Computed values

Task: estimate the PBE result for ordered Ge₀.₆₂₅Si₀.₃₇₅ (No. 38) (under an applied pressure of 5 GPa).
Answer: calculated smallest direct gap 0.403 eV

When SrHfO3 (Pnma) is measured, the band gap is 6.1 eV (film, spectroscopic ellipsometry).
Q: What does GW (G0W0@PBEsol) give for cubic perovskite strontium hafnate (uniaxial strain ε = +1.6% along [110])?
A: The calculated smallest direct gap is 5.705 eV.

In the lab, unstrained SnSe (orthorhombic layered, Pnma) shows a smallest direct gap of 1.06 eV (single crystal, 300 K, spectroscopic ellipsometry).
Q: What does HSE06@PBE give for SnSe (tin selenide) (No. 63) (uniaxial strain ∥ [100]: -1.5%, transverse dimensions constant) (remark: doubtful: the k-points may have missed a band edge, or a crossing of bands)?
A: The calculated smallest direct gap is 0.907 eV.

Q: What does GW (G0W0@PBE) give for GeSi₂O₆ (No. 21) (under an applied pressure of 12 GPa)?
A: The calculated smallest direct gap is 7.910 eV.

Task: estimate the HSE06@PBE result for MgZn₅O₆ (No. 8) ((001)-plane biaxial strain: +1.6%).
Answer: calculated smallest direct gap 2.717 eV

Task: estimate the HSE06@PBE result for Sr₂HfSnO₆ (No. 83).
Answer: calculated smallest direct gap 5.363 eV

As measured, unstrained Sn2SiS4 (monoclinic, P21/c) has a band gap of 2.0 eV.
Task: estimate the LDA result for Sn2SiS4 (P21/c) (+3% uniaxial strain along [010]).
Answer: calculated smallest direct gap 1.884 eV

Q: What does LDA give for ordered Sn₀.₅Si₀.₅O₂ (No. 12) ((100)-plane biaxial strain: -1%)?
A: The calculated smallest direct gap is 2.536 eV.

When Al2O3 (α, R-3c) is measured, the band gap is 8.7 eV (single crystal).
Task: estimate the HSE06@PBE result for Rh2O3(II)-type alumina.
Answer: calculated smallest direct gap 7.432 eV

Q: What does HSE06 give for Ta3VO10 (Pm) (at 3 GPa)?
A: The calculated smallest direct gap is 2.774 eV.

Task: estimate the HSE06+D3(BJ) result for InGaPSb (No. 156) (under an applied pressure of 1.5 GPa).
Answer: calculated smallest direct gap 0.771 eV

Task: estimate the PBEsol result for InAlO₃ (No. 161).
Answer: calculated smallest direct gap 2.213 eV

Task: estimate the HSE06@PBE result for ordered Sn₀.₅Ge₀.₅O (No. 99).
Answer: calculated smallest direct gap 2.489 eV

Q: What does LAK give for ZrSn3S4Se4 (P3m1)?
A: The calculated smallest direct gap is 1.513 eV.

Task: estimate the HSE03 result for Ca₂SbTaO₆ (No. 87) (under an applied pressure of 6 GPa).
Answer: calculated smallest direct gap 2.240 eV

Task: estimate the PBE result for ordered Ge₀.₅Si₀.₅C (No. 156).
Answer: calculated smallest direct gap 2.666 eV